Simulation summary

We ran PBEsol on Al₂Ga₅Dy₂Ge₅ (space group P1) and found that its mean atomic volume is 22 A^3/atom.

When SnFeZrMg (space group F4̄3m) is calculated with r²SCAN, the mean atomic volume is 18 A^3/atom.

We ran r²SCAN on half-Heusler HfRhAs (space group F-43m) and found that its mean atomic volume is 18 A^3/atom.

We ran r²SCAN on InScSe₂ (space group R3̄m) and found that its mean atomic volume is 26 A^3/atom.

When BaGe2S5 (space group P31m) is calculated with HSEsol, the mean atomic volume is 24 A^3/atom. In experiments on BaGe2S5 (Fd-3m), the volume is 25.84 Å³/atom (diffraction).

We ran optB86b-vdW on HBrO (space group Pnma) and found that its mean atomic volume is 19 A^3/atom.

When Ga₅TlSc₂ (space group Cmmm) is calculated with r²SCAN, the mean atomic volume is 18 A^3/atom.

We ran r²SCAN on Ga₂RhEu (space group Cmcm) and found that its mean atomic volume is 20 A^3/atom.

We ran r²SCAN+U on FeTiOsO6 (space group P312) and found that its mean atomic volume is 10 A^3/atom.

When EuCsI₃ (space group Pnma) is calculated with PBE, the mean atomic volume is 51 A^3/atom.

We ran HSE06 on CaWO₄ (calcium tungstate) (space group F4̄3m) and found that its mean atomic volume is 33 A^3/atom. Measurements on CaWO4 (I41/a) find a volume of 13.02 Å³/atom (298 K, diffraction).

We ran r²SCAN on SrMoO₃ (strontium molybdate(IV)) (space group Imma) and found that its mean atomic volume is 13 A^3/atom.

When Hg5Te3 (space group P3m1) is calculated with r²SCAN, the mean atomic volume is 35 A^3/atom.

We ran r²SCAN+U on SrCoO3 (space group I4/mmm) and found that its mean atomic volume is 11 A^3/atom. Experimentally, SrCoO3 (Pm-3m) has a volume of 11.23 Å³/atom (diffraction).

When Mn₃Cs₈F₁₆ (space group P4/mmm) is calculated with r²SCAN+U, the mean atomic volume is 21 A^3/atom.

When YBaAgSe₃ (space group Cmcm) is calculated with r²SCAN, the mean atomic volume is 27 A^3/atom. In experiments on it, the volume is 26.36 Å³/atom (diffraction).